According to PET-OMat-S (machine-learned potential), Au8In (space group I4/mmm) has a c44 of 16.21 GPa, a Poisson's ratio (Voigt–Reuss–Hill average) of 0.455, a v_L (polycrystal) of 2.861 km s⁻¹, an aggregate shear-wave velocity V_S of 0.825 km s⁻¹ and an elastic Debye temperature θ_D of 106.2 K. According to GGA-PBEsol, Co4 Cu1 Ti1 (space group F-43m) (on the lattice of TiCo4Pt) (remark: doubtful) has a c44 of 84.39 GPa, a largest on-site spin moment of 1.289 Bohr magnetons, a Poisson's ratio (Voigt–Reuss–Hill average) of 0.300, a v_L (polycrystal) of 5.652 km s⁻¹, an aggregate shear-wave velocity V_S of 3.020 km s⁻¹ and an elastic Debye temperature θ_D of 439.6 K. According to GGA-PBEsol, Bi2 Ca2 Cs1 K1 (space group P4mm) has a bulk modulus B of 17 GPa. According to rev-vdW-DF2, zirconium pentatelluride (space group Cmcm) has a volume of 33.5 Å^3/atom. At the GGA-PBEsol level, TaZr2C (space group Cmmm) (on the lattice of TaTi2C) shows a DOS within ~0.2 eV of E_F of 0.545 states/eV per atom, a ⟨v_F⟩ of 4.456 10⁵ m/s, a Hill-averaged shear modulus G_H of 92.13 GPa, a Young's modulus (Voigt–Reuss–Hill average) of 249.5 GPa, a Poisson's ratio (Voigt–Reuss–Hill average) of 0.354 and a v_L (polycrystal) of 6.061 km s⁻¹. At the GGA-PBEsol level, MgHg3Se3Te (space group Amm2) shows a heat of formation of -0.41 eV per atom. At the HSE06+BSE level, Cl6 Mg2 Pb1 (space group P-31m) (+1.5% biaxial strain in the (0001) plane) shows a binding energy of the first direct exciton of 0.800 eV, an E_opt (first bright exciton) of 4.457 eV and a n(589 nm) with excitonic effects of 2.077. According to r²SCAN, Hg1 Mg1 Se2 (space group P-4m2) has a c33 of 58.46 GPa, a c44 of 23.16 GPa, a Poisson's ratio (Voigt–Reuss–Hill average) of 0.359, a v_L (polycrystal) of 3.522 km s⁻¹, an aggregate shear-wave velocity V_S of 1.653 km s⁻¹ and an elastic Debye temperature θ_D of 182.7 K. According to HSE06+D3, carbon disulfide (space group Cmce) (at 1 GPa) has an electron effective mass m* of 0.94 m_e. At the PET-OMat-S (machine-learned potential) level, Chevrel-phase UMo₆S₈ (+2% biaxial strain in the (10-10) plane) shows a strain-induced change in total energy of 8.328 meV per atom and a ⟨σ_∥⟩ (tension positive) of 3.483 GPa. According to r²SCAN, Cu1 La3 Pb1 S7 (space group P6₃) has an electron effective mass m* of 0.70 m_e. At the r²SCAN level, Cd2 Pb1 Se2 Te1 (space group Immm) shows a volume of 27.1 Å^3/atom. At the MACE-MPA-0 (machine-learned potential) level, Al1 Pt7 (space group Fm-3m) (remark: without LO-TO splitting) shows a highest Γ-point phonon frequency of 199 cm-1. At the GGA-PBEsol level, Pb4PSbBr2 (space group P2/m) shows a computed bandgap of 0.00 eV. According to MS2, Cs3 F1 S1 (space group Pm-3m) has a median optical transition energy of 6.786 eV. According to GGA-PBEsol, As6 Ga4 In3 Sb1 (space group Cm) (+2% biaxial strain in the (001) plane) has a strain-induced change in total energy of 7.502 meV per atom and a ⟨σ_∥⟩ (tension positive) of 2.379 GPa. At the LDA level, Cd1 F3 Na1 (space group R3c) (on the lattice of NaHgF3) (remark: doubtful: it relaxed to a cell whose proportions differ from the given one's by over 8%) shows a computed smallest valence-to-conduction band gap at the same k-point of 3.335 eV. At the r²SCAN level, Cd1 Cs4 Pb2 Zn1 (space group C2/m) shows a direction-averaged hole mass m_h (harmonic mean) of 0.818 m_e. According to LDA, Ba1 Fe1 H1 O2 (space group P4/mmm) (spins parallel) has a total magnetic moment per atom of 0.57 μ_B/atom. As measured, unstrained SiO2 (Fd-3m) has a volume of 15.04 Å³/atom (diffraction). At the GGA-PBEsol level, beta-cristobalite silica (space group Fd-3m) (+3% uniaxial strain along [111]) shows a volume of 17.4 Å^3/atom. At the GGA-PBEsol level, CsGeBiI6 (space group P312) shows a heat of formation of -0.85 eV per atom. At the GGA-PBEsol level, MnPdNi5 (space group Imm2) shows a theoretical density of 9.459 g/cm^3, a nearest-neighbor distance averaged over all atoms of 2.451 Å, a lattice constant a of 2.584 Å, a unit-cell parameter b of 3.443 Å, a lattice constant c of 17.95 Å and an average Mn-site bond length (12 nearest neighbors) of 2.578 Å. At the MACE-MPA-0 (machine-learned potential) level, Co5 Ta4 V1 (space group P4/mmm) shows a heat of formation of -0.12 eV per atom. At the GGA-PBEsol level, Ga1 O2 Sb1 Se1 (space group P4mm) (-0.75% biaxial strain in the (001) plane) shows a threshold energy for strong absorption (10 per micrometer) of 2.172 eV, a reflectance (589 nm) of 34.49 %, an optical constant n at 589 nm of 3.799, an extinction coefficient k at 589 nm of 0.408, an optical constant n at 193 nm of 1.652 and an extinction coefficient k at 193 nm of 2.064.